Simulation summary

| Formula | Space group | Case | Functional | Remark | Result | expt. |
|---|---|---|---|---|---|---|
| LaLuO6Sc2 | I-42m, #121 | - | DFT (PBEsol) | - | volume 12.4 Å³ per atom | - |
| CaF4Mg | Cmmm, #65 | under uniaxial strain of +1.2% in the [100] direction | MACE-MPA-0 (machine-learned potential) | - | volume 14.0 Å³ per atom | - |
| Bi5S9Sb | - | free-standing 2D crystal | r2SCAN+D4 | doubtful | ionization potential 6.38 eV | - |
| AlAs2Ga4P3 | R3m, #160 | - | DFT (PBEsol) | - | hole mass (harmonic mean over directions) 0.167 m_e | - |
| AlGaO3 | Cm, #8 | (001) in-plane biaxial strain of -0.75% | DFT (PBEsol) | - | theoretical band gap 3.18 eV | AlGaO3 (alloy, R-3c): band gap 6.45 eV (film, XPS energy-loss onset) |
| simple cubic Bi | Pm-3m | - | r2SCAN meta-GGA | doubtful | density of states within about 0.4 eV of the Fermi level 0.594 states/eV per atom; energy relative to the R-3m structure 76.39 meV/atom | - |
| Ge4S7Se | R3m | - | PET-OMAD-S (machine-learned potential) | - | elastic constant C44 32.14 GPa; Poisson's ratio (Hill average) 0.230; longitudinal speed of sound in a polycrystal 4.932 km/s; transverse speed of sound in a polycrystal 2.920 km/s; elastic Debye temperature 360.0 K | - |
| ReSSe | - | sheet, on the lattice of WSSe | DFT (PBEsol) | - | density of states within about 0.2 eV of the Fermi level 1.101 states/eV per atom | - |
| BaErO4V | P212121, #19 | - | PBE+U | - | lattice constant a 6.387 Å; lattice constant b 6.926 Å; lattice constant c 10.96 Å | - |
| Br2GeLa2 | R-3m, #166 | - | MACE-MPA-0+D3(BJ) (machine-learned potential) | - | volume 34.0 Å³ per atom | - |
| H3LiO3Si | Pna21, #33 | - | PBE+D3(BJ) | - | mean electron effective mass 1.18 electron masses | - |
| CoCuN4Sr4 | C2/m, #12 | (001) in-plane biaxial strain of -0.5% | r2SCAN meta-GGA | - | volume 18.1 Å³ per atom | - |
| Sr2ZrRuO6 | I4/m | - | DFT (PBE) | - | formation energy -2.54 eV per atom | - |
| S4Se2Sn2Ti | P3m1, #156 | under +6.75% shear between [1-100] and [0001] | HSE03 | - | theoretical smallest direct gap 0.876 eV | - |
| Al3As3GaP | Cm, #8 | under uniaxial strain of +1.6% in the [010] direction | WC | - | volume 22.5 Å³ per atom | - |
| GeO16TiZr6 | C2, #5 | - | DFT (PBE) | - | lattice constant a 11.73 Å; lattice constant b 5.061 Å; lattice constant c 10.12 Å; density 5.664 g/cm³; mean distance to the nearest neighbour 1.973 Å; β of the conventional cell 115.7 ° | - |